Simulation summary

Crystal & Theory & a-axis lattice constant [Å] & Unit cell dimension b [Å] & c-axis lattice parameter [Å] & lab value \\
\hline
wurtzite-derived zinc silicon nitride & OFR2 & 5.241 & 6.245 & 5.033 & a = 5.246, b = 6.28, c = 5.022 Å (powder XRD, on the paper's own axes) \\